{"formula": "tetragonal CsO2", "sg": "I4/mmm", "case": "+2% biaxial strain in the (001) plane", "xc": "DFT (PBEsol)", "atomic volume [Å3/atom]": 23.1, "experiment": "unstrained CsO2 (I4/mmm): volume 24.55 Å³/atom (diffraction)"}